Ca2YSe3 in No. 164 / r²SCAN / bulk elastic modulus 62 GPa
A15 V3Ir in No. 223 / r²SCAN / bulk elastic modulus 257 GPa
BaNdAlO4 in No. 107 / r²SCAN / bulk elastic modulus 150 GPa
Y2Co3Ga9 in No. 63 / r²SCAN / bulk elastic modulus 121 GPa
YHfCoAs2 in No. 186 / r²SCAN / bulk elastic modulus 121 GPa
Y2RhSi in No. 38 / r²SCAN / bulk elastic modulus 90 GPa
Cu3NbTe2Se2 in No. 35 / r2SCAN+rVV10 / bulk elastic modulus 40 GPa
CrVO4-type titanium(III) orthophosphate / r²SCAN / bulk elastic modulus 105 GPa [experimental value: bulk modulus = 72 GPa (single crystal, room-temperature X-ray diffraction under pressure)]